r²SCAN gives DyWN3 (space group Pna2_1) a volume of 12.0 Å³/atom.

r²SCAN gives SrBi3 (space group Pm-3m) a spread of the superconducting gap over the Fermi surface in r2SCAN of 34 %, a coherence length without defects in r2SCAN of 111 nm, a London penetration depth without defects in r2SCAN of 46 nm, a product of λ and the phonons' mean square energy in r2SCAN of 39 meV² and a logarithmic mean energy of the phonons that couple in r2SCAN of 4.2 meV.

In experiments on VSi2 (P6422), the volume is 12.82 Å³/atom (diffraction). r²SCAN predicts that VSi2 (space group Ccce) has a volume of 12.5 Å³/atom.

r²SCAN gives LaIrAs (space group I4_1md) a density of 10.14 g/cm³, an energy above competing phases of 52 meV/atom, a cohesive energy of 5.80 eV/atom and a states at Fermi level of 0.52 per eV per atom.

HSE06 predicts that SrCaB12O8N8 (space group C2) has a net magnetic moment of 0.00 μB/atom.

r2SCAN+rVV10 predicts that NaAgGa2Te4 (space group I-42m) has a bulk modulus of 38 GPa.

r²SCAN predicts that Si16BC14N (space group P-42m) has a formation energy of -0.31 eV/atom.

HSE06+D3 gives ZB InAs a net magnetic moment of 0.00 μB/atom.